{"formula": "Ta2Tl4S11", "sg": "P-1", "xc": "LAK", "unit-cell parameter a [Å]": 8.132, "lattice parameter b [Å]": 9.117, "unit-cell parameter c [Å]": 13.689, "unit-cell parameter α [°]": 71.97, "lattice angle β [°]": 88.71, "γ [°]": 85.55}
{"formula": "beta-CdP2", "sg": "P43212", "measured": "CdP2 (tetragonal): electronic permittivity = 7.7 (single crystal, along c, 300 K, infrared reflectivity oscillator fit)", "xc": "PBE0", "electronic dielectric constant": 7.97}
{"formula": "Sn2Na3ClF6", "sg": "R-3c", "xc": "r2SCAN0", "ΔHf [eV atom⁻¹]": -2.60}
{"formula": "CrPdO2 delafossite", "xc": "vdW-DF3-opt2, Reuss's bound, as under hydrostatic pressure", "bulk modulus K [GPa]": 160}
{"formula": "Ta4CaO11", "sg": "P6_322", "case": "on the r2SCAN structure", "measured": "band gap = 4.5 eV (optical transmission)", "xc": "G0W0 and the Bethe-Salpeter equation, for the lowest exciton, which may be dark or indirect", "remark": "estimated for the indirect exciton, with the direct one at 5.00 eV", "calculated optical band gap [eV]": 4.90}
{"formula": "MnBi2Te4", "sg": "R-3m", "measured": "ordered moment = 4.04 μB (for Mn, 10 K, neutron powder diffraction)", "xc": "LDA", "site-resolved spin magnetic moment of Mn [Bohr magnetons]": 3.99}
{"formula": "In2HgS4", "sg": "Fd-3m", "case": "on the r2SCAN structure", "measured": "band gap = 2.0 eV (spinel, 300 K, direct, optical)", "xc": "G0W0@r2SCAN, plus r2SCAN's shift by spin-orbit coupling", "calculated band-gap energy [eV]": 1.49}
{"formula": "HgGdCsSe3", "sg": "Cmcm", "measured": "band gap = 2.53 eV (orthorhombic, single crystal, (001) face)", "xc": "r2SCANh", "calculated band-gap energy [eV]": 2.43}
{"formula": "Heusler GaFeCo2", "measured": "formation enthalpy = -103 kJ/mol (give or take 0.027, at 298 K, by direct synthesis calorimetry)", "xc": "OFR2", "ΔHf [eV atom⁻¹]": -0.26}
{"formula": "cervantite (SbO2)", "measured": "band gap = 3.26 eV (powder, UV-vis absorption at room temperature)", "xc": "r2SCAN0", "calculated direct band gap [eV]": 4.58}
{"formula": "cotunnite-type SnCl2", "case": "on the r2SCAN+rVV10 structure", "measured": "band gap = 3.9 eV (300 K, diffuse reflectance)", "xc": "r2SCAN+rVV10 with independent particles and HSE06's gap, where absorption reaches 1 per μm", "remark": "by direct transitions alone, 0.26 eV above the indirect gap", "calculated optical band gap [eV]": 4.16}
{"formula": "rock-salt YbP", "measured": "C44 = 62 GPa (NaCl structure, single crystal, Brillouin scattering)", "xc": "OFR2", "stiffness matrix element C33 [GPa]": 192, "stiffness matrix element C44 [GPa]": 28.5, "stiffness matrix element C66 [GPa]": 28.5}
{"formula": "rock-salt NbC", "sg": "Fm-3m", "measured": "a = 4.47 Å (fcc, 298 K)", "xc": "LDA", "unit-cell parameter a [Å]": 4.427}
{"formula": "yellow-phase PbCsI3", "xc": "HSE06, corrected for spin-orbit coupling", "calculated direct band gap [eV]": 2.58}
{"formula": "inverse spinel Fe2MgO4", "sg": "Imma", "measured": "Fe2MgO4 (spinel, Fd-3m): refractive index = 2.35 (at 589 nm)", "xc": "HSEsol", "remark": "of the electrons alone, at long wavelengths", "optical refractive index": 2.18, "Δn": 0.0737}
{"formula": "Al2Ce", "sg": "Fd-3m", "measured": "ordered moment = 0.89 μB (for Ce, maximum value in modulated-moment structure)", "xc": "BEEF-vdW", "site-resolved spin magnetic moment of Ce [Bohr magnetons]": 0.95}